First-principles data

Compound; Space group; System; measured; Functional; Cell volume per atom [A^3/atom]
SiO2; Cc; +1.6% biaxial strain in the (010) plane; unstrained SiO2 (Cc): volume = 14.65 Å³/atom (diffraction); non-SCC DFTB (tight binding); 14.7
CdZn4SeTe4; R3m; -; -; Stillinger-Weber (force field); 28.2
Au2CdSiTe4; I-42m; -; -; sX-LDA; 30.0
magnesium germanium arsenide; I-42d; -; -; HSE06; 24.7
Ti2Pt2Ni2InAl; P-4m2; +0.5% strain applied along the [001] axis; -; PBEsol; 14.5
LiTiRuAs; F-43m; -; -; PBEsol; 13.3
RbCsSc2Te4; P-6m2; -; -; r²SCAN; 35.2
GaSiCN; P3m1; -; -; PBEsol; 10.8